Computed values

At the r2SCAN+rVV10 level, the (11-20) surface of MoSiC2 [No. 156] (7.7 Å film) shows a density of electronic states g(E) within roughly 0.2 eV on either side of the Fermi level of 0.455 states/eV per atom. At the PBE level, Mg substituting for Al in wurtzite AlN [P63mc] (1 in 18) shows a net magnetic moment of the simulation cell (spin only) of 0.924 μ_B and a maximum atom-resolved spin moment of 0.137 μ_B. According to SevenNet-l3i5 (machine-learned potential), CsRbBr2 [P4/mmm] has a VRH shear modulus G of 5.90 GPa, an E_VRH of 15.48 GPa, an elastic constant C11 of 29.91 GPa, an elastic constant C12 of 5.63 GPa, an elastic constant C13 of 5.86 GPa and an elastic constant C33 of 29.83 GPa. According to PBEsol, antiferrodistortive strontium titanium oxide has a computed minimum direct band gap of 1.829 eV. Measurements on it find a band gap of 3.26 eV (perovskite, single crystal, 3 K, optical absorption). At the r²SCAN level, Th4AsP3Te4 [No. 121] shows a volume of 26.9 Å3/atom. According to PBEsol, K4I3Cl [Im-3m] has a volume of 35.3 Å3/atom. At the r²SCAN level, K2Bi3Pb [No. 166] (remark: doubtful: the k-mesh, or the interpolation on it, may be too coarse) shows a ΔEf of -0.38 eV per atom. At the PBEsol level, Au substituting for Ni in NiSi3P4 [I-42m] (1 in 4) shows a computed width of the largest electronic gap close to EF of 0.294 eV and a computed energy gap between occupied and unoccupied states of 0.000 eV. According to PBE+D3(BJ), the neutral Se vacancy (next to 3 Sn) in NbSnSe4 [No. 164] (24-atom cell) has a density of electronic states g(E) within roughly 0.4 eV on either side of the Fermi level of 0.408 states/eV per atom. At the PBE level, HfZrSi2O8 [No. 119] shows a computed VBM–CBM gap of 4.54 eV. According to LDA (VWN), a (10-10) film of chromium(II) telluride (about 10 Å thick) has a magnetic moment of 1.79 μ_B/atom. According to PBEsol, the (001) surface of GeTi2O6 [C2] (17.8 Å film) has a mean distance to the closest neighbouring atom of 1.749 Å, an extent of the slab's atomic coordinates along the surface normal of 17.46 Å and a minimum atomic pair distance r_min of 1.637 Å. At the PBE0@PBE level, a sheet of In6Se5S [No. 8] (1 layer) shows a computed minimum direct band gap of 3.132 eV. According to PBE+D3(BJ), the (0001) surface of Sn [P63/mmc] (7.7 Å film, hydrogen-capped) has a computed VBM–CBM gap of 0.19 eV. Measurements on bulk Sn (α (gray tin), Fd-3m) find a band gap of 0.0 eV (zero-gap). At the PBE+rVV10L level, the (110) surface of TiSnS4 [Imma] (10.2 Å film) shows an ionization potential of 6.29 eV. According to rev-vdW-DF2, the (110) surface of titanium [No. 225] (10.0 Å film) has an electron work function of 3.40 eV. When Ti (P63/mmc) is measured, the work function is 4.14 eV (mean of literature values, contact potential). At the PBEsol level, the neutral Se vacancy (site 3 of 5) in Cd8Se5Te3 [No. 8] (32-atom cell, from the pure elements) (remark: doubtful) shows a defect formation enthalpy ΔHf of 2.63 eV. According to SCAN, Cu replacing Fe in LiFeP [No. 129] (1 in 8) (remark: doubtful: it includes the strain energy of another functional's geometry) has a substitution energy E_sub of 0.33 eV. According to PBEsol, P substituting for S in a sheet of InS (12.5% P) has a net magnetic moment of the simulation cell (spin only) of 0.994 μ_B and a maximum atom-resolved spin moment of 0.173 μ_B. According to PBEsol, the (110) surface of CoNi2Cu2 [I4/mmm] (5.3 Å film) has a density of electronic states g(E) within roughly 0.2 eV on either side of the Fermi level of 1.138 states/eV per atom, a spin polarization P close to the Fermi level of -70.15 % and a maximum atom-resolved spin moment of 1.905 μ_B. According to PBEsol, Zr3WMo2N6 [No. 146] has a lattice constant a of 5.100 Å and a c of 17.38 Å. According to PBEsol, Se3S [Im-3m] (remark: doubtful: the cell and its end members may not have kept one structure) has a mixing energy relative to Se and S in the Pm-3m structure of 7.760 meV/atom. At the vdW-DF-C09 level, the (001) surface of zirconium titanate [No. 13] (5.2 Å film) (remark: doubtful: it includes the strain energy of another functional's geometry) shows an E_surf of 1.34 J/m^2. According to r²SCAN, the (001) surface of tetragonal Cs2AgF4 (22.2 Å film) (remark: doubtful: it includes the strain energy of another functional's geometry) has an E_surf of 0.11 J/m^2.